DFT results

crystal  symmetry  case  method  remark  highest phonon wavenumber at q = 0 (without LO–TO splitting) [cm^-1]  observed
La5Ag  P4/mmm  -  HSE12s  without LO-TO splitting  89  -
ScAl2CNO  R-3m  -  SevenNet-l3i5+D3(BJ) (machine-learned potential)  without LO-TO splitting  745  -
delafossite PdCoO₂  #166  +0.75% axial strain in the [11̄00] direction  HSE06  without LO-TO splitting  752  unstrained PdCoO2 (delafossite, R-3m): highest zone-centre phonon = 730 cm⁻¹ (single crystal)
Li₄AgNI₂  #71  -  rev-vdW-DF2  without LO-TO splitting  595  -
AuYTe₂  #160  -  r²SCAN+D3(BJ)  without LO-TO splitting  218  -
FeIr₂Rh  #119  at 6 GPa  PBEsol  without LO-TO splitting  230  -
half-Heusler CuMgBi  F-43m  at 3 GPa  HSE06  without LO-TO splitting  202  -
Y₂In₃Al₃  #47  -  PBEsol  without LO-TO splitting  256  -
Ag2Cu2InSn  I4mm  -  MACE-MPA-0 (machine-learned potential)  without LO-TO splitting  156  -
YBiV₂O₈  #119  -  PBEsol  without LO-TO splitting  878  -
YAgO2  P2/m  -  PBEsol  without LO-TO splitting  557  -
MgSn₂S₂Se  #139  -  PET-OMAD-S (machine-learned potential)  without LO-TO splitting  257  -
TaTi₃C₂N₂  #187  -  PBEsol  without LO-TO splitting  757  -
In3Al2As5  R3m  at 4 GPa  r2SCAN  without LO-TO splitting  389  -
MgAg₂Al₂  #12  at 1.5 GPa  PBEsol  without LO-TO splitting  350  -
K2LaYO4  P2/m  +1.12% shear strain between [010] and [001]  r2SCAN  without LO-TO splitting  487  -